r²SCAN gives NaTl-type LiZn a mean atomic volume of 14 Å³ per atom. In the lab, it shows a volume of 15.14 Å³/atom (diffraction). PET-OMat-S (machine-learned potential) gives ordered In₀.₅Al₀.₅N (R-3m, No. 166) (-1% (0001) biaxial strain) a mean atomic volume of 11 Å³ per atom. GGA-PBEsol predicts that α′-Ag3In (Pm-3m) (-1.5% biaxial strain in the (001) plane) (remark: doubtful: the k-mesh, or the interpolation on it, may be too coarse) has a mean atomic volume of 18 Å³ per atom. Experimentally, unstrained Ag3In (Pm-3m) has a volume of 17.79 Å³/atom (diffraction). r²SCAN predicts that B2 MgPd has a mean atomic volume of 16 Å³ per atom. When it is measured, the volume is 15.78 Å³/atom (diffraction). Stillinger-Weber (force field) gives zinc-blende ZnS (F-43m) (-1.5% biaxial strain in the (001) plane) a mean atomic volume of 20 Å³ per atom. In the lab, unstrained ZnS (F-43m) shows a volume of 19.84 Å³/atom (diffraction). GGA-PBEsol predicts that Ti₂AlC MAX phase has a mean atomic volume of 14 Å³ per atom. GGA-PBEsol gives Au (Fm-3m) a mean atomic volume of 17 Å³ per atom. In the lab, it shows a volume of 16.96 Å³/atom (diffraction). GGA-PBEsol predicts that gallium monoarsenide (under 3 GPa) has a mean atomic volume of 22 Å³ per atom. As measured, GaAs (F-43m) at ambient pressure has a volume of 22.59 Å³/atom (diffraction). MS2 predicts that B2 RuAl (Pm-3m) has a mean atomic volume of 13 Å³ per atom. In the lab, it shows a volume of 13.39 Å³/atom (diffraction). optB88-vdW gives L12 AgPt3 (Pm-3m) a mean atomic volume of 16 Å³ per atom. When it is measured, the volume is 14.83 Å³/atom (diffraction). DFT-LDA gives Al2AsP (P-4m2) (1 + 1 superlattice) a mean atomic volume of 21 Å³ per atom. optB88-vdW predicts that Hf2CB (R-3m) has a mean atomic volume of 13 Å³ per atom.